DFT results

When rhombohedral BiGeTe₂ in R3̄m, rhombohedral is calculated with r²SCAN, the average DOS within approximately ±0.2 eV of the Fermi level is 0.568 states/eV per atom and the mean Fermi speed is 9.165 10⁵ m/s. We ran LDA on rutile GeO2 in P42/mnm (-2.25% biaxial strain in the (110) plane) and found that its average volume per atom is 8.8 Å³ per atom. Experimentally, unstrained GeO2 (P42/mnm) has a volume of 9.26 Å³/atom (diffraction). We ran SevenNet-l3i5 (machine-learned potential) on orthorhombic C₃NNbTi₃ in Amm2, orthorhombic and found that its G_Hill is 167.0 GPa, its Young's modulus E in the Hill approximation is 413.4 GPa, its isotropic Poisson ratio (VRH) is 0.238, its polycrystalline P-wave velocity is 9.222 km s⁻¹, its v_t (polycrystal) is 5.407 km s⁻¹ and its Debye temperature derived from elastic moduli is 817.2 K. We ran PBEsol on rhombohedral ordered ZnSe₀.₅Te₀.₅ in R3̄m, rhombohedral and found that its bulk elastic modulus is 72 GPa. We ran DD-r2SCANH on rhombohedral AlB₂GaN₄ in R3m, rhombohedral (under an applied pressure of 5 GPa) and found that its calculated smallest direct gap is 5.764 eV. When BiNbO4 in C2/c is calculated with LDA (remark: doubtful: it includes the strain energy of another functional's geometry), the formation energy per atom is -2.50 eV/atom. When monoclinic CdSSe₂TeZn₃ in Cm, monoclinic is calculated with HSE06, the calculated smallest direct gap is 1.790 eV. When tetragonal FeSi₂ in I4/mcm, tetragonal is calculated with PET-OMat-S (machine-learned potential) (remark: not the ground state; without LO-TO splitting), the highest Γ-point phonon frequency is 413 1/cm. We ran r2SCAN+D4 on cubic FNa₃Te in Pm3̄m, cubic and found that its average volume per atom is 20.2 Å³ per atom. When trigonal C₆Nb₃Ta₂V in P3m1, trigonal is calculated with SCAN, the average DOS within approximately ±0.4 eV of the Fermi level is 0.370 states/eV per atom. When rhombohedral AgAuLaPt in R3m, rhombohedral is calculated with LDA, the average DOS within approximately ±0.2 eV of the Fermi level is 0.352 states/eV per atom and the mean Fermi speed is 6.179 10⁵ m/s. We ran HSE06 on monoclinic ClF₃H₂Na₂ in Pm, monoclinic (under biaxial strain of +4.5% in the (001) plane) (remark: without LO-TO splitting) and found that its highest Γ-point phonon frequency is 2544 1/cm. When rhombohedral CdRhScZn₃ in R3m, rhombohedral is calculated with HSE06 (remark: doubtful: the cell and its end members may not have kept one structure), the ΔE_mix vs. F4̄3m ScRhZn₄ and F4̄3m ScRhCd₄ is 35.46 meV atom⁻¹. We ran HSE06 on triclinic NbS₈SnWZr in P1̄, triclinic and found that its formation energy per atom is -0.89 eV/atom. When LaYNi4In2 in P-6m2 is calculated with HSE06 (remark: without LO-TO splitting), the highest Γ-point phonon frequency is 209 1/cm. When rhombohedral As₂HgNa₂Rb₂ in R3̄m, rhombohedral is calculated with DD-r2SCANH, the calculated smallest direct gap is 1.791 eV.